Formula  Space group  Case  Theory  Remark  Calculated energy gap [eV]  expt.
Hg7Zn24SnSe32  Cm  -  HSEsol  -  0.92  -
magnesite (MgCO3)  -  -  DD-RSH-CAM  -  10.15  -
SrGeSe2  P21/c  -  r²SCAN+rVV10  -  1.68  -
InPb3Bi  P21/m  -  r²SCAN+rVV10  -  0.00  -
SnSb3  R-3m  -  r2SCAN  -  0.00  -
Ca16YZr15O48  P-1  -  r²SCAN0  -  1.33  -
Ag2MgGeTe4  I-42m  -  G0W0 with spin-orbit coupling  -  0.66  -
Ag3PS4  Pmn21  -  r²SCAN+rVV10  -  1.60  band gap 2.43 eV (powder, diffuse reflectance)
LaSc7In8Se16  C2/m  -  HSEsol  -  0.47  -
CrHfF6  I4/mmm  -  r²SCAN+U  -  1.79  -
Be8Si8SbAs3P12  C2  -  HSE06  -  1.51  -
Mg2AsN3  Cmc21  -  DD-RSH-CAM with spin-orbit coupling  -  4.95  -
Tl2BiSbTe4  P2/m  -  HSE06  -  0.46  -
Pt11ZrS24  R-3  -  rev-vdW-DF2  -  0.62  -
ordered Ga0.5Al0.5Cl2  Pnna  -  r²SCAN+rVV10  -  4.64  -
3R-GaSe  -  -  r²SCAN+rVV10  -  1.38  band gap 2.1 eV (Photoluminescence)
BaGa2SiSe6  P1  -  HSE06 with spin-orbit coupling  -  3.07  BaGa2SiSe6 (alloy, R3): band gap 2.88 eV
YGa3N4  Cm  -  r2SCAN  -  1.73  -
Sr24CrW7O48  P-1  -  r²SCANh  -  2.09  -
LiCu  Fd-3m  -  r2SCAN  -  0.00  -
Na2MgHfO4  P2/m  -  G0W0 with spin-orbit coupling  -  6.86  -
Tm2GeS  I41/amd  -  HSE06  4f levels left out  0.00  -
CeNi2Ga  Pnma  -  r²SCAN+rVV10  -  0.00  -
BiSe2  P21/c  non-spin-polarized  r2SCAN  -  0.54  -